Computed values

Task: estimate the r2SCAN meta-GGA result for Sc2AlSi2 (C2/c).
Answer: volume per atom 17.4 Å3/atom

Q: What does DFT-LDA give for tetragonal bismuth oxysulphide (Bi₂O₂S) (I4/mmm)?
A: The mass density is 9.46 g cm⁻³.

Q: What does PBE0 give for tetragonal F2 Rb1 (I4/mmm)?
A: The volume per atom is 20.3 Å3/atom.

Task: estimate the DFT (PBE) result for rhombohedral B1 C8 N1 (R3m).
Answer: volume per atom 5.8 Å3/atom

Q: What does r2SCAN meta-GGA give for LaI (P63/mmc)?
A: The volume per atom is 33.5 Å3/atom.
In experiments on it, the volume is 32.46 Å³/atom (diffraction).

Task: estimate the r2SCAN+rVV10 result for trigonal Ag1 Lu1 Se2 (P-3m1).
Answer: E_f -1.35 eV atom⁻¹

Q: What does HSE06 hybrid DFT give for cubic Li1 Na2 Sb1 (F-43m)?
A: The net spin moment is 0.00 μB per atom.

Task: estimate the DFT (PBE) result for tetragonal O4 Pt2 Sm1 (I4₁/a) (remark: 4f moments left out).
Answer: net spin moment 0.00 μB per atom

Task: estimate the DFT (PBE) result for FeSbF8 (Cmme).
Answer: net spin moment 0.00 μB per atom

Q: What does DFT (PBE) give for cubic Ce1 Hg4 K1 (F-43m)?
A: The E_f is -0.12 eV atom⁻¹.

Task: estimate the r2SCAN+U result for orthorhombic F1 H1 La2 Ni1 O4 (Ama2).
Answer: E_f -2.85 eV atom⁻¹

Task: estimate the DFT (PBE) result for wurtz-stannite Cu₂MgSiS₄.
Answer: net spin moment 0.00 μB per atom